compound & space group & case & functional & remark & result & experiment \\
\hline
Al3Ge3Ni4Ru2 & No. 139 & - & HSE06 & - & E_f -0.53 eV atom⁻¹ & - \\
La3NOS2 & No. 12 & - & r2SCAN & - & mean electronic dielectric constant ε∞ 5.588; orientationally averaged refractive index in the long-wavelength limit 2.364 & - \\
ZnBiAsSe & R3m & - & HSE06 & without LO-TO splitting & maximum zone-center phonon frequency (no LO-TO splitting) 231 cm-1 & - \\
AuGa6La & No. 123 & - & r2SCAN & without LO-TO splitting & maximum zone-center phonon frequency (no LO-TO splitting) 251 cm-1 & - \\
Pd5SnY & No. 123 & - & PBEsol & - & cell volume per atom 17.5 Å³/atom & - \\
GeSc2Te & No. 194 & uniaxially strained by +2.4% along [11-20] & r2SCAN & without LO-TO splitting & maximum zone-center phonon frequency (no LO-TO splitting) 267 cm-1 & - \\
VTa2NbC4 & P4/mmm & - & PBEsol & - & cell volume per atom 10.5 Å³/atom & - \\
PRhS & No. 198 & - & PBEsol & - & calculated electronic band gap 1.47 eV & - \\
Mg2PdSi2 & No. 127 & - & r2SCAN & - & E_f -0.36 eV atom⁻¹ & - \\
Hf2Nb3Mo & Cmmm & - & r2SCAN & - & average bond length from Nb to its 12 closest atoms 3.021 angstrom & - \\
Cu2STe2 & No. 12 & - & r2SCAN & without LO-TO splitting & maximum zone-center phonon frequency (no LO-TO splitting) 282 cm-1 & - \\
GaPdPt2 & No. 123 & - & r2SCAN & - & E_f -0.42 eV atom⁻¹ & - \\
indium(III) phosphide & No. 136 & - & GW (G₀W₀@r2SCAN) & - & calculated electronic band gap 1.49 eV & InP (sphalerite, F-43m): band gap 1.35 eV (at Γ) \\
AsMgSe3 & No. 148 & - & MACE-MPA-0+D3(BJ) (machine-learned potential) & - & elastic tensor component C44 8.14 GPa; ω_max(Γ) of the simulation cell 286.8 cm-1; Poisson's ratio (Hill) 0.272 & - \\
AlKS2 & No. 119 & - & HSE06 & - & calculated smallest valence-to-conduction band gap at the same k-point 4.001 eV & - \\
Ca4GeTe5 & I4 & - & r2SCAN & doubtful & electron band mass 0.43 mₑ & - \\
chalcopyrite zinc tin diarsenide & - & uniaxially strained by -1.6% along [001] & PBEsol & doubtful: differences from other cells or methods may come from unequal k-meshes, smearings or other settings & frequency of the lowest Γ-point optical mode (negative values denote imaginary frequencies) 58.07 cm-1 & - \\
Cu2I4Mn & No. 121 & - & r2SCAN & - & cell volume per atom 32.2 Å³/atom & - \\
indium antimony telluride & No. 71 & at p = 1.5 GPa & HISS+SOC & - & average DOS within approximately ±0.2 eV of the Fermi level 0.236 states/eV per atom & - \\
Al3AuHf3Si2 & No. 189 & - & rVV10 & - & average DOS within approximately ±0.2 eV of the Fermi level 0.545 states/eV per atom & - \\
body-centered cubic molybdenum & - & uniaxially strained by -1% along [110] & r2SCAN & - & resistivity ρ at 300 K 5.3 μΩ cm & unstrained Mo (Im-3m): resistivity 5.2 μΩ cm (bulk) \\
I4InNaRb2 & No. 10 & +1.5% equibiaxial strain in (100), other strain components zero & PBEsol & without LO-TO splitting & maximum zone-center phonon frequency (no LO-TO splitting) 110 cm-1 & - \\
Zr4NiCu & Cmmm & on the lattice of Zr4PdCu & r2SCAN & - & average DOS within approximately ±0.2 eV of the Fermi level 0.809 states/eV per atom & - \\
hexagonal indium(III) nitride & - & [1-100], [0001] shear strain component = +1.5% & rev-vdW-DF2 & without LO-TO splitting & maximum zone-center phonon frequency (no LO-TO splitting) 560 cm-1 & InN (F-43m): highest zone-centre phonon 457 cm⁻¹ (film, Raman scattering) \\